- gallium(II) telluride [I4/mmm, #139]: DFT-PBEsol mean surface energy of the equilibrium shape 0.24 J/m², share of the equilibrium shape on its main form of face 65 %, flatness of the equilibrium shape 1.08, elongation of the equilibrium shape 1, sphericity of the equilibrium shape 0.91, formation energy of a 5 nm particle -0.139 eV per atom
- strontium plumbate [Pnma, #62]: r2SCAN+rVV10 formation energy -1.91 eV/atom; vs measured: formation enthalpy -949.4 kJ/mol (powder, 298.15 K, isoperibol solution calorimetry in 6M HCl)
- Zr2Cu [C2/m], (010) surface: DFT-r2SCAN surface energy 1.77 J/m2
- Al₂Fe₃La [Cmmm, #65]: DFT-r2SCAN net magnetic moment 1.24 μB/atom
- LaPd2Al2 [P4/nmm], (111) surface: DFT-r2SCAN surface energy 1.30 J/m2
- Sn₂Ti₅N₃ [R3̄m, #166], dilute solid solution of phosphorus: DFT-r2SCAN heat of solution of P on N's site -0.82 eV, heat of solution of P on N's site at saturation 1.57 eV, change of volume by one atom of P on N's site 13.0 Å³
- ScHfOs2 [Fm-3m]: DFT-r2SCAN formation energy -0.61 eV/atom
- ZnSr₄Si₃ [Amm2, #38]: DFT-r2SCAN density 3.61 g/cm³, energy above competing phases 35 meV/atom, cohesive energy 3.30 eV/atom, states at Fermi level 0.29 per eV per atom
- Zr2Ni3Si [P63/mmc], (10-11) surface, no spin: DFT-PBEsol surface energy 2.28 J/m2
- Cr₂AlBa₂F₁₁ [P3₂, #145]: r2SCAN+U net magnetic moment 0.00 μB/atom
- Cd24Zn7RuO32 [Cm]: DFT-r2SCAN (remark: the magnetic order is undecided) net magnetic moment 0.00 μB/atom
- rhombohedral potassium niobium oxide: DFT-r2SCAN volume 13.0 Å³/atom; vs measured: KNbO3 (P4mm): volume 12.98 Å³/atom (diffraction)
- SnPtO₄ [P2/m, #10], (101̄) surface plane: DFT-r2SCAN surface energy 1.27 J/m2
- TiGeO₄ [Cmmm, #65]: DFT-HSE06 volume 9.8 Å³/atom
- SnTi₂Hf [Cmcm, #63]: DFT-r2SCAN net magnetic moment 0.00 μB/atom
- GaZrRh₂ [I4/mmm, #139]: DFT-r2SCAN shear modulus 76 GPa, Young's modulus 202 GPa